DFT results

r2SCAN run on silicon carbide (Imm2, No. 44) finished: volume = 11.3 Å³ per atom [expt.: SiC (24-layer polytype, R3m): volume 10.37 Å³/atom (diffraction)]